Simulation summary

compound & symmetry & case & measured & theory & remark & calculated electronic band gap [eV] \\
\hline
tetragonal zinc aluminum selenide (ZnAl2Se4) & #121 & +1% biaxial strain in the (110) plane & ZnAl2Se4 (I-4): band gap 3.52 eV (at 13 K, by optical spectroscopy, on a single crystal) & HISS & - & 3.46 \\
rhombohedral Ca2 P1 & #166 & - & - & vdW-DF2 & - & 0.00 \\
tetragonal Mn3 Nb2 Sc1 & #123 & at 4 GPa & - & LDA & - & 0.00 \\
cubic Cs2 F6 In1 Rb1 & #225 & - & - & TM & - & 5.58 \\
tetragonal K1 Li1 Se2 Zn1 & #119 & - & - & HSE06 & - & 2.88 \\
orthorhombic Ag1 Al1 Cu1 Pt1 & #47 & - & - & r²SCAN & - & 0.00 \\
rhombohedral Pb1 Ra1 Se2 & #166 & - & - & optB88-vdW & - & 1.44 \\
trigonal Nb2 Ru1 & #164 & - & - & r²SCAN-L & - & 0.00 \\
monoclinic Ge1 Si2 & #12 & - & - & PBEsol & - & 0.43 \\
hexagonal Al1 Ru1 Zr1 & #189 & - & - & revTPSS & - & 0.00 \\
monoclinic Cd2 Se1 Te2 Zn1 & #8 & - & - & HSE06 & - & 1.57 \\
orthorhombic Pb4 S3 Se2 Sn1 & #44 & -2% biaxial strain in the (100) plane & - & HSE12s+SOC & doubtful: the gap is so narrow that the bands may be crossed or inverted & 0.13 \\